Computed values

Task: estimate the DFT (r2SCAN) result for Mg₂Zn₁₇ (R-3m).
Answer: volume 15.3 Å³/atom

Q: What does DFT (r2SCAN) give for B2 BaS?
A: The volume is 28.6 Å³/atom.
When BaS (Fm-3m) is measured, the volume is 32.58 Å³/atom (diffraction).

Q: What does DFT (r2SCAN) give for Sr2OsO3 (Immm)?
A: The volume is 15.2 Å³/atom.

Task: estimate the DFT (r2SCAN) result for Zr₂GeN (P6₃/mmc).
Answer: volume 15.9 Å³/atom

Task: estimate the DFT (r2SCAN) result for Fe₆CoSi (P4/mmm).
Answer: volume 11.4 Å³/atom

Task: estimate the hybrid DFT (HSE06) result for pyrochlore Lu₂V₂O₇.
Answer: volume 11.0 Å³/atom

Task: estimate the DFT (r2SCAN) result for CdInPSe (R3m).
Answer: volume 27.2 Å³/atom

Task: estimate the DFT (r2SCAN) result for Cu₂HgGeTe₄ (I-4).
Answer: volume 28.8 Å³/atom